In2Ga2PSb3 (space group P3m1, trigonal) (at 6 GPa) was studied in r²SCAN0, where its cell volume per atom equals 26.6 Å³ per atom.
Cs2LuScS4 (space group R-3m, rhombohedral) was studied in HSEsol, where its calculated bandgap energy equals 2.63 eV.
Experiment gives CF4 (C2/c) at ambient pressure a volume of 13.32 Å³/atom (diffraction). α-perfluoromethane (space group C2/c, monoclinic) (at 2 GPa) was studied in HSE06+D3, where its cell volume per atom equals 11.3 Å³ per atom.
Within r²SCAN+rVV10, ScAgZnAl (space group F-43m, cubic) is found to have a cell volume per atom of 16.7 Å³ per atom.